Simulation summary

1. Gd₁₂Ga₆Al₁₀Hf₃O₄₈ in R3̄, No. 148: r2SCAN meta-GGA V/N 12 Å3/atom
2. Er₁₅Lu₄₈Si in P6̄m2, No. 187: GGA-PBEsol V/N 28 Å3/atom
3. BaLaHOF₂ in P2₁/m, No. 11: r2SCAN+rVV10 V/N 16 Å3/atom
4. Cu2HgSiTe4 in Pnma: r2SCAN+rVV10 V/N 28 Å3/atom
5. LiVMoO₆ in P2₁/m, No. 11: r2SCAN+rVV10 V/N 11 Å3/atom
6. La₄RuGaTe₂ in R3̄m, No. 166: r2SCAN meta-GGA V/N 32 Å3/atom
7. Al₃SbTe₃ in P2₁, No. 4: r2SCAN+rVV10 V/N 31 Å3/atom
8. RbMo₂O₄ in P1̄, No. 2: r2SCAN meta-GGA V/N 14 Å3/atom
9. C49 zirconium disilicide: r2SCAN meta-GGA V/N 17 Å3/atom [observed: volume 16.71 Å³/atom (diffraction)]
10. Lu₃Y₄Pd₄ in I4/mmm, No. 139: r2SCAN meta-GGA V/N 24 Å3/atom
11. Zr₂PS₂ in R3̄m, No. 166: r2SCAN+rVV10 V/N 21 Å3/atom
12. AuZnGa in F-43m: r2SCAN meta-GGA V/N 18 Å3/atom
13. KHf₂Zr₂N₅ in R3̄m, No. 166: GGA-PBEsol V/N 13 Å3/atom
14. Si₃C₂ in Pnna, No. 52: r2SCAN meta-GGA V/N 12 Å3/atom
15. K2LiYH6 in Fm-3m: r2SCAN meta-GGA V/N 16 Å3/atom
16. Ba₄Cu₃Si₅ in R3, No. 146: vdW-DF-cx V/N 24 Å3/atom
17. VNi in P4/mmm: OFR2 V/N 11 Å3/atom
18. Hg3Bi in P4/mmm: r2SCAN meta-GGA V/N 30 Å3/atom
19. Ni₈CrGe₈Te₇O₄₈ in P312, No. 149: r2SCAN+U V/N 10 Å3/atom
20. LiCoNi in P3̄m1, No. 164: r2SCAN meta-GGA V/N 12 Å3/atom
21. K₂SbOF₅ in P2₁/m, No. 11: r2SCAN meta-GGA V/N 15 Å3/atom
22. Hf₂SbN in P6₃/mmc, No. 194: r2SCAN meta-GGA V/N 17 Å3/atom
23. Cu₃GeTa₃O₁₁ in R3̄c, No. 167: r2SCAN+U V/N 11 Å3/atom
24. Hg2Pt3S8 in R-3m: r2SCAN meta-GGA V/N 21 Å3/atom
25. WCoIr2 in Cmcm: r2SCAN meta-GGA V/N 14 Å3/atom
26. ordered Mg₀.₅Zn₀.₅Te₀.₂₅S₀.₇₅ in P4̄m2, No. 115: r2SCAN meta-GGA V/N 23 Å3/atom
27. Ni₈OSe₁₅ in Cm, No. 8: r2SCAN meta-GGA V/N 18 Å3/atom
28. La₁₀Ir₂₃ in P3̄m1, No. 164: r2SCAN meta-GGA V/N 19 Å3/atom
29. Sr₂SnS₃ in P3̄m1, No. 164: HSE06+D3 V/N 26 Å3/atom
30. Rh2PtBi2Sb in P63/mmc: r2SCAN+rVV10 V/N 21 Å3/atom
31. NaZr₂PS₂ in P3̄m1, No. 164: r2SCAN meta-GGA V/N 20 Å3/atom
32. SrThW4Si4C2 in P4/mmm: r2SCAN meta-GGA V/N 16 Å3/atom